compound	space group	system	method	result	measured
monoclinic Tl2CuAsO4	No. 4	-	HSE	calculated band gap E_g 2.88 eV	-
anti-Ruddlesden-Popper Sr4Sb2O	-	-	r²SCAN	B_0 45 GPa	-
monoclinic ordered InAs0.6P0.4	No. 5	-	r²SCAN	B_0 62 GPa	-
tetragonal Zn4PtO5	No. 131	-	HSE	calculated smallest direct gap 1.52 eV; calculated band gap including spin-orbit coupling 0.36 eV	-
orthorhombic Pt4CuAl	No. 65	(111)-oriented surface	r²SCAN	surface energy γ 1.92 J m-2	-
Heusler Cu2HfAl	-	-	r²SCAN	rigidity modulus 59 GPa; E 157 GPa	-
β-gallium(II) sulfide	-	-	DD-r²SCANH with spin-orbit coupling	calculated band gap E_g 2.72 eV	band gap 2.55 eV (derivative of transmittance and reflectance spectra)
tetragonal CuGaSi2As4	No. 121	-	r²SCAN	magnetic moment 0.00 μB per atom	-